Simulation summary

r2SCAN+rVV10 predicts that Ge₁₂Si₁₁ (space group No. 223) has a volume of 24.1 Å³ per atom.
r²SCAN gives La₄Os₁₂Ir₃As₄₉ (space group No. 148) a density of 9.24 g/cm³ and a cohesive energy of 4.51 eV/atom.
r²SCAN gives the (112) surface of Ac3Cu4Si4 (space group Immm) a work function of 3.31 eV.
r²SCAN gives Sc10C3O8 (space group R-3m) (face: (1 0 13)) a mean surface energy of the equilibrium shape of 0.61 J/m², a share of the equilibrium shape on its main form of face of 69 %, a flatness of the equilibrium shape of 4.66, an elongation of the equilibrium shape of 1, a sphericity of the equilibrium shape of 0.61 and a formation energy of a 5 nm particle of -2.615 eV per atom.
r²SCAN predicts that the (0001) surface of InZr2CS2 (space group P-3m1) has a work function of 3.76 eV.
r²SCAN predicts that RbTaO₃(210) surface (space group No. 221) has a surface energy of 0.93 J/m².
r²SCAN predicts that AgPbAuO₂ (space group No. 15) has a binding energy of a hydrogen-like donor of 42.0 meV, an orbital radius of a hydrogen-like donor of 13.2 Å and a static permittivity that screens a point charge of 13.1.
r²SCAN predicts that CaMg₂AsP (space group No. 62) has a volume of 22.9 Å³ per atom.
r2SCAN, against HSE06's band edges predicts that Li on Zn's site in CdZnS2 (space group Pna21) has a defect's acceptor level, above the valence-band top of 0.37 eV, a defect's deepest level, from the nearer band edge of 0.37 eV, a peak of the defect's emission of 1.94 eV and a defect's classical barrier to capture of 2.58 eV.
r²SCAN gives Co₃Ni₄ (space group No. 139) a shear modulus of 104 GPa and a Young's modulus of 271 GPa.
r²SCAN gives ordered Sc₁.₅Al₀.₅N (space group No. 194) an elongation of the equilibrium shape of 1.38, a flatness of the equilibrium shape of 1, a share of the equilibrium shape on its main form of face of 55 %, a mean surface energy of the equilibrium shape of 1.58 J/m², a formation energy of a 5 nm particle of -1.385 eV per atom and a sphericity of the equilibrium shape of 0.92.
r²SCAN gives Co₃Ge₂As(011) surface (space group No. 62) (slab: large) an adsorption energy of H by r2SCAN of -0.11 eV.
HSE gives Cd₂(NH₃)F₄ (space group No. 166) a computed band gap of 4.54 eV.
r²SCAN predicts that MnFe3Ge4 (space group R3) has a density of 7.93 g/cm³, an energy above competing phases of 145 meV/atom, a cohesive energy of 4.03 eV/atom and a states at Fermi level of 0.24 per eV per atom.
PBE0 gives CaAlBO₄ (space group No. 62) an energy of formation of -3.00 eV per atom.
HSE gives Y₂Ge₂O₇ (space group No. 92) a computed band gap of 5.87 eV.
r²SCAN gives TaNi₁₃Pd₂Al₄ (space group No. 84) a largest atomic moment of 0.34 μB, a magnetisation of 0.12 T, a size of the spin polarisation at Fermi level of 74 % and a lead of parallel spins over the best other order of 7 meV per magnetic atom.
r²SCAN gives NiAl₃(130) surface (space group No. 63) (nonmagnetic calculation) a work function of 4.16 eV.
r²SCAN predicts that Y₃Pd₂ (space group No. 127) (nonmagnetic calculation) has a density of 6.61 g/cm³, a cohesive energy of 4.83 eV/atom and a states at Fermi level of 0.678 per eV per atom.
HSE predicts that BaGeSiO5 (space group P21/c) (carriers: electrons) has an electron mass in HSE06, in the lightest direction of 0.47 mₑ, an electron mass in HSE06, in the heaviest direction of 0.51 mₑ, an assured density-of-states mass of the electrons in HSE06 of 0.48 mₑ, a complexity factor of the electrons in HSE06 of 1, an assured complexity factor of the electrons in HSE06 of 1 and a least vertical distance from the electrons' band to the next, near its edge, in HSE06 of 0.70 eV.
GGA-PBEsol gives Li₃In₃Rh₄F₂₄ (space group No. 148) a bulk modulus of 38 GPa.
r2SCAN+D4 gives La₆Sn₆V₅S₂₂ (space group No. 2) a net moment of 0.00 μB per atom.
a hybrid's calculation of manganese's light (HSE06 ΔSCF on r2SCAN+U's structure, scaled to measurement) gives Ag₄Zn₂Br₃Cl₅ (space group No. 215) an energy of Mn²⁺'s emission of 2.38 eV.
r²SCAN predicts that CuTaSe2 (space group P63mc) has a volume of 18.7 Å³ per atom.
r²SCAN gives NaSi₅As₂ (space group No. 12) a volume of 22.3 Å³ per atom.
r²SCAN gives LaYRu₄Si₄ (space group No. 65) a shear modulus of 84 GPa and a Young's modulus of 212 GPa.
r²SCAN predicts that Cu3Au-type VIr₃ has an energy of formation of -0.54 eV per atom.
r²SCAN gives Ti₃Si (space group No. 221) a bulk modulus of 137 GPa.
r²SCAN predicts that TiSi₅O₁₂ (space group No. 3) has a depth of the self-trapped hole's level of 1.95 eV and a hole self-trapping energy of 0.69 eV.
r²SCAN predicts that La₂Ni₂Ir (space group No. 12) has an energy of formation of -0.27 eV per atom.
a hybrid's calculation of manganese's light (HSE06 ΔSCF on r2SCAN+U's structure, scaled to measurement) gives ordered Mg₀.₂Zn₀.₈Se (space group No. 31) (ion: Mn2+) an energy of Mn²⁺'s emission of 1.8 eV.
r2SCAN+rVV10 predicts that Ba₂Sr₂GeTe₂ (space group No. 43) has a net moment of 0.00 μB per atom.